Computed values

We ran LDA on tetragonal Ca7As3O2 in I4/mmm, No. 139 and found that its volume is 20.7 Å3/atom.
We ran r²SCAN on tetragonal NiCa2O4 in I4/mmm, No. 139 (ferromagnetic (101) planes stacked antiferromagnetically) and found that its volume is 11.4 Å3/atom.
When rhombohedral Al10MgO16 in R3m, No. 160 (-0.8% [1-100] uniaxial strain) is calculated with rigid-ion Morse (force field), the volume is 9.0 Å3/atom.
We ran PET-MAD-S 1.6 (machine-learned potential) on Pd3NiSn2Sb6 in R-3 and found that its volume is 22.6 Å3/atom.
When rhombohedral Cr6Ta7 in R-3m, No. 166 is calculated with MACE-MPA-0 (machine-learned potential), the volume is 15.2 Å3/atom.
We ran MACE-MPA-0 (machine-learned potential) on tetragonal Zn2LiSbSe4 in I-42m, No. 121 and found that its volume is 26.8 Å3/atom.
When In3Ga2As5 in C2 (+2.4% biaxial strain in the (100) plane) is calculated with PBEsol, the volume is 26.6 Å3/atom.
We ran r²SCAN on Hf4CP in I41md and found that its volume is 18.7 Å3/atom.
When trigonal PbSrTeO6 in P312, No. 149 is calculated with HSE06, the volume is 15.2 Å3/atom.
When orthorhombic CuNiPtSc in Pmmm, No. 47 is calculated with PBEsol, the volume is 13.7 Å3/atom.
We ran r²SCAN+D3(BJ)-ATM on tetragonal CuPdHf in I4mm, No. 107 ((110) biaxial strain, ε = -0.5%) and found that its volume is 15.7 Å3/atom.
When tetragonal PtPdLa2Ge2N2 in P-4m2, No. 115 (+1.6% [110] uniaxial strain) is calculated with PET-OMat-S (machine-learned potential), the volume is 18.0 Å3/atom.
When cubic ZnRuBa2O6 in Fm-3m, No. 225 is calculated with HSE06 (remark: not the ground state), the volume is 13.1 Å3/atom.
We ran r²SCAN on monoclinic SnCd3Te3S in Cm, No. 8 and found that its volume is 30.9 Å3/atom.
When trigonal AlIn5P4Sb2 in P3m1, No. 156 is calculated with optB88-vdW, the volume is 28.4 Å3/atom.
We ran PET-OMAD-S (machine-learned potential) on triclinic Al12NiCo in P-1, No. 2 (+1.2% [001] uniaxial strain) and found that its volume is 15.2 Å3/atom.
We ran PBEsol on tetragonal Cu6PNbS8 in P-4m2, No. 115 and found that its volume is 20.9 Å3/atom.
We ran r²SCAN on tetragonal Ga2NbTa2 in P4/mbm, No. 127 and found that its volume is 16.5 Å3/atom.
When Sr2PbSb2 in Cmc21 is calculated with vdW-DF-cx, the volume is 34.8 Å3/atom.
We ran MACE-MPA-0 (machine-learned potential) on PuNi5 in P6/mmm (+1% biaxial strain in the (0001) plane) and found that its volume is 13.8 Å3/atom. Experiment gives unstrained PuNi5 (P6/mmm) a volume of 13.62 Å³/atom (diffraction).
We ran r²SCAN on hexagonal SnZr4C2Se in P-6m2, No. 187 and found that its volume is 17.3 Å3/atom.
When Nb5Te2 in I4/mmm is calculated with rev-vdW-DF2, the volume is 20.9 Å3/atom.
When monoclinic Ga3InTe2Se2 in Cm, No. 8 (-2% [010] uniaxial strain) is calculated with rev-vdW-DF2, the volume is 28.9 Å3/atom.
When orthorhombic tridymite (SiO2) in C222_1, No. 20 is calculated with MACE-MPA-0 (machine-learned potential), the volume is 15.8 Å3/atom. As measured, SiO2 (C2221) has a volume of 15.08 Å³/atom (diffraction).
We ran r²SCAN on IrRh2Pt12 in I4/m and found that its volume is 15.1 Å3/atom.
When Pb3MgSnSe5 in R-3m (R-3m order with 0% unlike pairs) is calculated with PBEsol, the volume is 26.4 Å3/atom.
We ran PBEsol on La4IrSeS2 in P2/m (+1.2% uniaxial strain along [001]) and found that its volume is 25.9 Å3/atom.
We ran PET-OMat-S (machine-learned potential) on MgNbOsAl in F-43m and found that its volume is 15.8 Å3/atom.
When orthorhombic SnTe in Pnma, No. 62 is calculated with BEEF-vdW, the volume is 35.6 Å3/atom. In the lab, SnTe (Fm-3m) shows a volume of 31.45 Å³/atom (diffraction).
We ran PBEsol on SrLaPt2P2 in P-3m1 (-1% biaxial strain in the (0001) plane) and found that its volume is 20.9 Å3/atom.
We ran PBEsol on rhombohedral Sn4AuCo2 in R-3m, No. 166 (5 GPa) and found that its volume is 18.3 Å3/atom.
When 15R-SiC in R3m (-1.6% uniaxial strain along [1-100]) is calculated with r²SCAN, the volume is 10.2 Å3/atom. As measured, unstrained SiC (P3m1) has a volume of 10.34 Å³/atom (diffraction).